Computed values

With PW91, we obtain for the (311) surface of alpha-Sn (Fd-3m) (11.8 Å film, hydrogen-capped) an electron affinity of 4.50 eV. Calculations on the (110) surface of CaC2-I (I4/mmm) (8.1 Å film) with DFT (PBEsol) yield an electron affinity of 3.62 eV. With HSE06@PBE, we obtain for a sheet of W2Se3S (Cm) (1L nanosheet) an electron affinity of 3.17 eV. With revPBE, we obtain for a (11-20) slab of AlGaNP (P3m1) (8.6 Å thick) an electron affinity of 3.45 eV. With PBE+D3, we obtain for a sheet of BiSbTe3 (R3m) (2-layer) (remark: doubtful) an electron affinity of 4.31 eV. With DFT (PBE), we obtain for a (100) slab of rutile TiO2 (P42/mnm) (11.5 Å thick) an electron affinity of 5.50 eV. In the lab, TiO2 (rutile, P42/mnm) shows an electron affinity of 3.9 eV (approximate). With r2SCAN+D3(BJ)-ATM, we obtain for a sheet of Ti4N4Cl3Br (Fmm2) (2 layers) (remark: doubtful) an electron affinity of 6.10 eV. With DFT (PBE), we obtain for neutral Vac_{H} in a sheet of LiOH (24 atoms/cell) (remark: doubtful) an electron affinity of 4.49 eV. With HSE06@PBE, we obtain for a (10-10) slab of cadmium sulfide CdS (P63/mmc) (13.2 Å thick) an electron affinity of 5.04 eV. As measured, CdS (P63mc) has an electron affinity of 4.8 eV (single crystal, photoemission). With HSE06@PBE, we obtain for a (110) slab of cubic K2SiF6 (Fm-3m) (8.8 Å thick) an electron affinity of 1.37 eV. With PBE0@PBE, we obtain for a sheet of AgP2BiSe6 (R-3) (1L nanosheet) (remark: doubtful) an electron affinity of 3.54 eV. With DFT-LDA, we obtain for a (010) slab of Ge2SiN4 (P21/m) (4.6 Å thick) an electron affinity of 5.71 eV.